DFT results

At the PET-OMAD-S (machine-learned potential) level, SnZn₅Se₄Te₂ in Pmm2, orthorhombic shows a formation energy of -0.15 eV per atom.
At the optPBE-vdW level, LiTiRhSn in F-43m shows a calculated smallest direct gap of 1.401 eV.
According to HSE06+BSE, rhombohedral GaLaO₃ (under 1.5 GPa) has a refractive index at 589 nm with excitons of 2.174.
According to r2SCAN meta-GGA, Cu₄AgNi₅Sb₂ in Cm, monoclinic has a formation energy of 0.04 eV per atom.
According to r2SCAN meta-GGA, Cd₃PbSeTe₃ in Pmm2, orthorhombic (remark: doubtful) has a hole mass (harmonic mean over directions) of 0.918 m_e.
According to DFT (PBEsol), HgMg₄Te₅ in R3̄m, rhombohedral has a volume of 26.2 Å³ per atom.
According to GFN1-xTB (tight binding), Cu₈Ru in I4/mmm, tetragonal has a volume of 14.0 Å³ per atom.
According to DFT (PBEsol), SnPbO₃ in I4/m, tetragonal (under 5 GPa) has a calculated band gap of 1.46 eV. In the lab, SnPbO3 (Fd-3m) at ambient pressure shows a band gap of 2.8 eV (powder, UV-vis diffuse reflectance).
According to r2SCAN meta-GGA, Hg₂Ge₂PAs₃ in C2, monoclinic ((001) in-plane biaxial strain of +0.5%) has a longest distance from As to its first shell of neighbours of 2.671 Å and a strain normal to the (001) plane of -0.347 %.
At the DFT (PBEsol) level, Sm2BiO2 in I4/mmm shows a net magnetic moment of 2.05 μB per atom.
According to PBEsol+DMFT, FeRu4CoAl6 in Amm2 (remark: not the ground state) has a largest lasting moment of a d shell in the paramagnet of 1.589 μB, a largest instantaneous moment of a d shell of 2.116 μB and a mass enhancement of the quasiparticles of 2.273.
At the DFT-LDA level, BaNb4O6 in P4/mmm shows a volume of 12.6 Å³ per atom.